Computed values

Crystal	Space group	System	Theory	Result	observed
hexagonal HfMg3O5	P63/mmc	-	r2SCAN meta-GGA	formation energy -3.0 eV/atom	-
orthorhombic In3N2Sr2	Cmcm	-	r2SCAN meta-GGA	volume 21 Å³/atom	-
cubic Co2MnW	F-43m	-	r2SCAN meta-GGA	magnetic moment 1.5 μB/atom	-
trigonal MgO4Y2	P-3m1	-	r2SCAN meta-GGA	formation energy -3.5 eV/atom	-
trigonal GeTe3W	P312	-	r2SCAN+rVV10	calculated least direct gap 0.18 eV	-
monoclinic Cu4MgO3	P21/m	-	r2SCAN meta-GGA	formation energy -1.1 eV/atom	-
cubic C16CrHf12Zr3	Im-3m	double counting: fixed, bands: r2scan, kelvin: 600	r2SCAN+DMFT at 600 K with a fixed double counting	magnetic ions' share of the states at the poorer edge of the gap by DMFT, taken as 0 if there is no gap or a wide band sets it 0.00 %	-
triclinic Hg2OS	P1	-	r2SCAN+rVV10	magnetic moment 0.0 μB/atom	-
Bi2O3	Pnma	-	r2SCAN meta-GGA	formation energy -1.2 eV/atom	Bi2O3 (P21/c): formation enthalpy -138 kcal/mol, or -1.2 eV/atom (298 K)
tetragonal Co2LiPd7V2	P4/mmm	-	DFT (PBEsol)	density 10.08 g/cm³; energy above competing phases 59 meV/atom; states at Fermi level 0.70 per eV per atom	-
hexagonal Sc5Sn3	P63/mcm	-	r2SCAN meta-GGA	volume 23 Å³/atom	volume 22.85 Å³/atom (diffraction)
monoclinic Nb2Te5	C2/m	-	r2SCAN+rVV10	volume 28 Å³/atom	-
Bi2B9S9	P-3m1	-	HSE06 hybrid DFT	calculated least direct gap 0.63 eV	-
orthorhombic CCoZr3	Cmcm	-	r2SCAN meta-GGA	density 6.84 g/cm³; energy above competing phases 70 meV/atom; cohesive energy 6.38 eV/atom; states at Fermi level 0.68 per eV per atom	-
cubic AlCMn3	Pm-3m	-	DFT (PBEsol)	bulk modulus 239 GPa	-
tetragonal O6RaSnW	P41	-	r2SCAN meta-GGA	volume 15 Å³/atom	-
tetragonal BaFe2K2MnO6	I-42d	-	r2SCAN+U	magnetic moment 0.0 μB/atom	-
triclinic GdV	P-1	-	r2SCAN meta-GGA	volume 24 Å³/atom	-
Rb3Y2(AsO4)3	C2/c	-	r2SCAN meta-GGA	formation energy -2.3 eV/atom	-
monoclinic O4Se2SrV2	C2/m	-	r2SCAN meta-GGA	calculated band gap 0.5 eV	-
Zn2V2O7	P21/c	-	r2SCAN meta-GGA	magnetic moment 0.0 μB/atom	-
trigonal NOYZn	P3m1	-	r2SCAN meta-GGA	volume 13 Å³/atom	-
monoclinic N6Sr3Ti2V	P21/m	double counting: following, bands: r2scan, kelvin: 600	r2SCAN+DMFT at 600 K	magnetic ions' share of the states at the poorer edge of the gap by DMFT, taken as 0 if there is no gap or a wide band sets it 0.00 %	-
cotunnite-type ZrO2	Pnma	-	r2SCAN meta-GGA	density 6.74 g/cm³; energy above competing phases 89 meV/atom; cohesive energy 7.44 eV/atom	ZrO2 (monoclinic, P21/c): cohesive energy 7.562 eV per atom (0 K); ZrO2 (phase not stated): density 5.76 g/cm³